Simulation summary

Crystal; Symmetry; System; Functional; Remark; Highest-frequency Γ mode without LO–TO splitting [cm-1]; lab value
SnPb2Si3Ge6; No. 157; -; r2SCAN; without LO-TO splitting; 347; -
CaMgSeTe; No. 160; -; revPBE+D3(BJ); without LO-TO splitting; 277; -
CaAu2In; Fm-3m; on the lattice of YAu2In; PBE; without LO-TO splitting; 194; -
γ-titanium aluminide; -; biaxially strained by -1.2% in the (100) plane; LDA; without LO-TO splitting; 330; -
chalcopyrite magnesium silicon nitride; -; (001) plane strained biaxially by -3.6%, remaining dimensions unchanged; CHGNet 0.3.0 (machine-learned potential); without LO-TO splitting; 818; unstrained MgSiN2 (wurtzite-derived orthorhombic, Pna21): highest zone-centre phonon = 1026 cm⁻¹ (powder, Raman)
Nb3ZrN4; No. 12; -; PET-MAD-S 1.6 (machine-learned potential); without LO-TO splitting; 561; -
molybdenum disulfide (MoS2); -; two-dimensional (2D) nanosheet; RPBE; without LO-TO splitting; 453; -
YAl2; Fd-3m; -; PBE; without LO-TO splitting; 382; -
β-Sn; I41/amd; -; PBE; without LO-TO splitting; 116; highest zone-centre phonon = 132.5 cm⁻¹ (β-Sn, Γ5 mode, neutron scattering)
Al2NP; No. 156; -; LDA; without LO-TO splitting; 652; -
MnCoPt2Ni4; Pmm2; -; PET-OMat-S (machine-learned potential); without LO-TO splitting; 254; -
ordered CdS0.5Se0.5; No. 115; -2% uniaxial strain parallel to [100]; PET-OMat-S (machine-learned potential); without LO-TO splitting; 241; -
In2GaSb3N6; No. 8; -; PET-MAD-S 1.6 (machine-learned potential); without LO-TO splitting; 778; -
Ga3AlAs2Sb2; No. 160; -; MACE-MPA-0 (machine-learned potential); without LO-TO splitting; 335; -
Al3AsSb2; No. 119; -; WC; without LO-TO splitting; 350; -
PdS2; Pa-3; on the lattice of PdSe2; PET-OMAD-S (machine-learned potential); without LO-TO splitting; 415; PdS2 (Pbca): highest zone-centre phonon = 482 cm⁻¹ (film, 10 nm, polarized Raman)
Ga7P4As2Sb; No. 8; -; SevenNet-l3i5 (machine-learned potential); without LO-TO splitting; 337; -
Nb2SSe3; P3m1; -; GFN1-xTB (tight binding); without LO-TO splitting; 317; -
TiWAl4; No. 22; -; PET-OMat-S (machine-learned potential); without LO-TO splitting; 375; -
SbB5N6; No. 155; -; GFN1-xTB (tight binding); without LO-TO splitting; 1523; -
Ca2TiSnO6; No. 123; -; SevenNet-0 (machine-learned potential); without LO-TO splitting; 786; -
CoRu2Si6; No. 71; -; MACE-MPA-0 (machine-learned potential); without LO-TO splitting; 387; -
PtPdSi; No. 216; -; PET-OMat-S (machine-learned potential); without LO-TO splitting; 309; -
ordered Ba0.5Ca0.5Al4; No. 65; -; MACE-MPA-0 (machine-learned potential); without LO-TO splitting; 332; -